| Formula | Symmetry | System | Theory | Result | measured |
|---|---|---|---|---|---|
| monoclinic GeSi3O8 | P2/m | - | PBE | effective mass of electrons 0.43 m0 | - |
| cubic Fe | Im-3m | relaxed from bcc | SevenNet-l3i5 (machine-learned potential) | V/N 11 Å^3/atom | volume 11.73 Å³/atom (diffraction) |